{"compound": "SmCu2Ge2", "space_group": "I4/mmm", "method": "HISS", "remark": "not the ground state", "volume [Å³/atom]": 18}
{"compound": "Li2O", "space_group": "Fm-3m", "system": "biaxially strained by -3% in the (110) plane", "method": "PET-OMat-S (machine-learned potential)", "volume [Å³/atom]": 8, "expt.": "unstrained Li2O (Fm-3m): volume = 8.23 Å³/atom (diffraction)"}
{"compound": "ZrVW2", "space_group": "P4/mmm", "method": "optPBE-vdW", "volume [Å³/atom]": 17}
{"compound": "ZrTi2NbGe2", "space_group": "P4mm", "method": "optPBE-vdW", "volume [Å³/atom]": 17}
{"compound": "Cs2KRbAu2P2", "space_group": "Pm", "method": "SevenNet-l3i5 (machine-learned potential)", "volume [Å³/atom]": 34}
{"compound": "TiSi3C4", "space_group": "P3m1", "system": "uniaxially strained by +2.4% along [0001]", "method": "r²SCAN", "volume [Å³/atom]": 11}
{"compound": "Hf2S", "space_group": "P63/mmc", "system": "+1.2% uniaxial strain along [11-20]", "method": "HSE", "volume [Å³/atom]": 19}
{"compound": "LiScAlBiO6", "space_group": "R3", "system": "uniaxially strained by -3% along [1-100]", "method": "r²SCAN", "volume [Å³/atom]": 11}
{"compound": "LiIrSe2", "space_group": "P-3m1", "method": "DFT-LDA", "volume [Å³/atom]": 17}
{"compound": "CsRbBr2F2", "space_group": "I4mm", "system": "pressurized to 1 GPa", "method": "DFT-LDA", "volume [Å³/atom]": 26}
{"compound": "InGa3Te2Se2", "space_group": "R3m", "system": "biaxially strained by +1% in the (0001) plane", "method": "DFT-LDA", "volume [Å³/atom]": 28}
{"compound": "CdHgZn2TeSe3", "space_group": "Cm", "method": "Stillinger-Weber (force field)", "volume [Å³/atom]": 27}